Simulation summary

formula, space group, system, method, remark, result, expt.
Mg3Sb2, No. 164, -, LAK, -, theoretical minimum direct energy gap 1.735 eV, -
ordered Mg0.75Zn0.25O, No. 221, -, MACE-MPA-0 (machine-learned potential), -, VRH shear modulus G 99.89 GPa; modulus of elasticity (Hill average) 247.1 GPa; relative energy E_rel (reference: Cmmm structure) -2.23 meV atom⁻¹, -
Sr2TiBiO6, No. 225, -, PBEsol, -, lattice parameter along the a axis 8.212 angstrom; theoretical density 6.333 g/cm^3; avg. NN distance rNN 2.157 angstrom, -
ordered NbSe0.5Te1.5, No. 156, -, PBE+D3(BJ), -, DOS within ~0.2 eV of EF 1.042 states/eV per atom; VRH shear modulus G 15.47 GPa; modulus of elasticity (Hill average) 41.48 GPa; elastic modulus C11 95.84 GPa; elastic modulus C12 40.09 GPa; elastic modulus C13 13.47 GPa, -
LiAlCl4, P-42c, -, PET-OMat-S (machine-learned potential), -, lowest optical-branch frequency at the BZ center (negative for an imaginary mode) 48.23 cm-1, -
half-Heusler ZrCoBi, -, -, HSE06, -, theoretical minimum direct energy gap 2.428 eV, -
Zr2Fe, I4/mcm, -, PBEsol, -, average volume per atom 18.0 Å^3/atom, volume = 19.01 Å³/atom (diffraction)
HfMoN2, No. 164, -, r2SCAN, -, average volume per atom 10.9 Å^3/atom, -
Ba2ZrSnS6, No. 123, -, PBEsol, -, E_f -1.44 eV per atom, -
In4Te3S, Cmmm, -, PBEsol, doubtful: the gap is so narrow that the bands may be crossed or inverted, theoretical bandgap 0.03 eV, -
Ti2CdSi, No. 47, "+5.4% shear, axes [010] and [100]", PBEsol, -, DOS within ~0.2 eV of EF 0.916 states/eV per atom; mean carrier speed at the Fermi energy 2.376 10⁵ m/s; strain energy 13.05 meV atom⁻¹; tangential stress 4.848 GPa, -
ordered Ga0.25Al0.75N, No. 6, under uniaxial strain of -2% in the [100] direction, PBE+D3(BJ), -, hole effective mass mh* harmonically averaged over directions 0.644 m_e, -
BiNbO4, No. 65, -, GW (G₀W₀@PBE), -, theoretical bandgap 2.09 eV, BiNbO4 (phase not stated): band gap = 3.5 eV
WMoS3Se, No. 156, "(0001) plane strained biaxially by +1.6%, remaining dimensions unchanged", PET-OMAD-S+D3(BJ) (machine-learned potential), -, strain energy 8.186 meV atom⁻¹; average in-plane stress (tensile positive) 4.636 GPa, -
Hg4S2SeTe, P3m1, -, AM05, doubtful: it includes the strain energy of another functional's geometry, E_f -0.14 eV per atom, -
SrPbTi2O6, No. 44, -, PBE+U, doubtful, hole effective mass mh* harmonically averaged over directions 1.403 m_e, -
HfV3O8, No. 71, -, SevenNet-l3i5 (machine-learned potential), without LO-TO splitting, highest optical phonon frequency at Γ 802 cm-1, -
NiAgAl3, No. 156, -, PBE, -, DOS within ~0.2 eV of EF 0.201 states/eV per atom, -
InBi, No. 194, -, PBE+D3(BJ), -, DOS within ~0.2 eV of EF 0.600 states/eV per atom; relative energy E_rel (reference: P4/nmm structure) 89.32 meV atom⁻¹, -
MgCu4O5, No. 186, -, PBEsol, -, theoretical density 5.280 g/cm^3; avg. NN distance rNN 1.925 angstrom; lattice parameter along the a axis 3.159 angstrom; c lattice constant 26.09 angstrom; average distance from the Cu site to its 4 nearest neighbors 1.942 angstrom, -
AuGaGeTe4, Aem2, -, PET-MAD-S 1.6 (machine-learned potential), -, largest normal-mode wavenumber at the simulation cell's Brillouin-zone center 218.2 cm-1; relative energy E_rel (reference: I-4 ordering) 63.35 meV atom⁻¹, -
orthorhombic InS, -, "+3% shear, axes [100] and [001]", SevenNet-0 (machine-learned potential), doubtful: it relaxed to a cell whose proportions differ from the given one's by over 8%, strain energy 0.732 meV atom⁻¹; tangential stress 0.312 GPa, -
TiSi3C4, P3m1, -, PET-OMat-S (machine-learned potential), -, VRH shear modulus G 107.1 GPa; modulus of elasticity (Hill average) 270.0 GPa; elastic modulus C11 392.7 GPa; elastic modulus C12 102.3 GPa; elastic modulus C13 68.80 GPa; elastic modulus C33 427.6 GPa, -
SrHfO2, No. 160, -, MACE-MPA-0 (machine-learned potential), without LO-TO splitting, highest optical phonon frequency at Γ 536 cm-1, -
Ba2ZrSnO6, No. 123, -, MACE-MPA-0 (machine-learned potential), -, bulk elastic modulus 141 GPa, -
SnPbHf2O6, No. 38, -, PBEsol, -, theoretical density 9.391 g/cm^3; avg. NN distance rNN 2.128 angstrom; lattice parameter along the a axis 4.088 angstrom; cell length b 8.165 angstrom; c lattice constant 8.253 angstrom; average distance from the Sn site to its 8 nearest neighbors 2.739 angstrom, -
ordered TiGa0.25Al0.75, No. 47, +1.5% (010) biaxial strain, LDA, -, electronic DOS g(EF) 0.889 states/eV per atom, -
ZrTaC2, R-3m, +3% shear strain between [1-100] and [0001], PBEsol, -, theoretical bandgap 0.00 eV, -
vacancy-ordered double perovskite Cs2SnCl6, Fm-3m, -, vdW-DF-cx, -, CBM effective mass 0.54 m_e, -
Li2TeO3, No. 15, -3.6% (001) biaxial strain, r2SCAN+D3(BJ), -, theoretical minimum direct energy gap 3.711 eV, -
RuBr3, No. 193, +1.2% (0001) biaxial strain, LDA, -, average volume per atom 23.6 Å^3/atom, "unstrained RuBr3 (P63/mcm): volume = 26.69 Å³/atom (293 K, diffraction)"
CSi7, No. 8, -1.5% (001) biaxial strain, PBEsol, -, average volume per atom 16.9 Å^3/atom, -